naphthalene (C10H8), at a pressure of 0.5 GPa; r2SCAN+rVV10; electron band mass: 2.94 m_0
K4Pt2Te3Se (Cm), biaxial ε∥ = +0.8%, (100) plane; DFT-PBEsol (remark: doubtful); electron band mass: 0.39 m_0
T1-phase sodium niobate; DFT-PBEsol (remark: doubtful); electron band mass: 0.45 m_0
NaBaSrO6At (F-43m); MN15-L; electron band mass: 0.44 m_0
Sr3Sb2O8 (R-3m); DFT-PBEsol; electron band mass: 0.36 m_0
In2Al4As3P3 (P3m1); optPBE-vdW; electron band mass: 0.35 m_0
Mg2Ti2Ir2InAl (P-4m2); DFT (r2SCAN) (remark: doubtful: two programs disagree under PBEsol); electron band mass: 2.23 m_0
Sr3Ca3HfO8 (C2/m), ε_[001] = +1%, uniaxial; DFT-PBEsol; electron band mass: 0.67 m_0
Pb3GeS4 (Pmn2_1); DFT (r2SCAN); electron band mass: 0.27 m_0
Cd2Mg3S3Se2 (Imm2), +1.6% biaxial strain in the (010) plane; DFT-PBEsol; electron band mass: 0.18 m_0
BiTaO4 (P2/c), on the lattice of InTaO4; r2SCAN+rVV10; electron band mass: 0.89 m_0
CS14 (R-3m), at a pressure of 2 GPa; TM (remark: doubtful); electron band mass: 0.53 m_0
AlBiO3 (C2/m); DFT-PBEsol (remark: doubtful: two programs disagree under PBEsol); electron band mass: 0.75 m_0
Ge3SeTe2 (P3m1); BLYP (remark: doubtful: it relaxed to a cell whose proportions differ from the given one's by over 8%); electron band mass: 0.27 m_0
Mg4TiSnO8 (P-1); DFT (r2SCAN); electron band mass: 1.17 m_0
palmierite-type Ba3Nb2O8 (R-3m); revTPSS; electron band mass: 0.43 m_0
C6H8B2Te4 (P-1), at a pressure of 1 GPa; rVV10; electron band mass: 0.89 m_0
SbTlF6 (R-3); TM; electron band mass: 0.94 m_0
C7H3IN4 (P2_1); r2SCAN+D3(BJ) (remark: doubtful); electron band mass: 9.02 m_0
HfTiMo2O10 (P-1), ε_[001] = +1.6%, uniaxial; hybrid DFT (HSE06); electron band mass: 0.98 m_0
Ga2AlB2As5 (Cm), biaxial ε∥ = +0.5%, (010) plane; DFT (r2SCAN) (remark: doubtful: the k-points may have missed a band edge, or a crossing of bands); electron band mass: 0.36 m_0
titanite-type CaSi2O5 (C2/c); hybrid DFT (HSE06); electron band mass: 0.45 m_0
BaSrHfS4 (Cmmm); DFT (LDA) (remark: doubtful); electron band mass: 0.24 m_0
Bi2O2Se (bismuth oxyselenide) (I4/mmm); DFT-PBEsol; electron band mass: 0.16 m_0; vs experimental value: electron mass 0.17 m_e (tetragonal anti-ThCr2Si2 type, single crystal, in the basal plane, Shubnikov-de Haas)
YBO2Se (Cmc2_1), ε_[010] = +1.2%, uniaxial; hybrid DFT (HSE06); electron band mass: 2.04 m_0
CdAlPS (R3m); DFT (r2SCAN); electron band mass: 0.20 m_0
SnGeSc4S8 (R3m), in the SnGeSc4Se8 lattice; mBJ; electron band mass: 1.71 m_0
CIN (P4/nmm), on the lattice of CBrN; DFT (LDA) (remark: doubtful); electron band mass: 1.14 m_0
C10H6S2 (P-1), at a pressure of 1 GPa; DFT (r2SCAN); electron band mass: 1.45 m_0
Zn6S5Te (C2); DFT-PBEsol; electron band mass: 0.15 m_0
C4H4O2 (P-1), at 4 GPa; MN15-L (remark: doubtful); electron band mass: 1.87 m_0
BiO2 (bismuth dioxide) (C2/c), biaxial ε∥ = +1%, (001) plane; DFT (r2SCAN); electron band mass: 0.68 m_0